Q: What does PET-OMAD-S (machine-learned potential) give for Al6Sb5Bi (P-4m2)?
A: The bulk modulus K is 49 GPa.

Task: estimate the MACE-MPA-0 (machine-learned potential) result for InGaAl2SbAs3 (Amm2).
Answer: bulk modulus K 60 GPa

Q: What does MACE-MPA-0+D3(BJ) (machine-learned potential) give for SnSiO4 (C222_1)?
A: The bulk modulus K is 9 GPa.

Q: What does PET-OMat-S (machine-learned potential) give for Li2SmNd (Fm-3m)?
A: The bulk modulus K is 26 GPa.

Task: estimate the LDA result for anatase titania (I4_1/amd).
Answer: bulk modulus K 204 GPa
When it is measured, the bulk modulus is 179 GPa (anatase, single crystal, 298 K, high-pressure single-crystal X-ray diffraction).

Q: What does PET-MAD-S 1.6 (machine-learned potential) give for Sc2YN3 (I4/mmm)?
A: The bulk modulus K is 167 GPa.

Q: What does PBEsol give for InGa2Sb3 (P3m1)?
A: The bulk modulus K is 48 GPa.

Task: estimate the SevenNet-l3i5 (machine-learned potential) result for Ba2ZrNbO6 (P4/mmm).
Answer: bulk modulus K 153 GPa

Task: estimate the LDA result for zinc-blende cuprous chloride (F-43m).
Answer: bulk modulus K 75 GPa
In experiments on it, the bulk modulus is 39.3 GPa (sphalerite).

Q: What does PET-MAD-S 1.6 (machine-learned potential) give for Ti2ZrMoC4 (P2/m)?
A: The bulk modulus K is 254 GPa.

Q: What does PET-OMat-S (machine-learned potential) give for TiMoMn2 (Fm-3m)?
A: The bulk modulus K is 218 GPa.

Q: What does PET-MAD-S 1.6 (machine-learned potential) give for WRuSi4 (C2/m)?
A: The bulk modulus K is 181 GPa.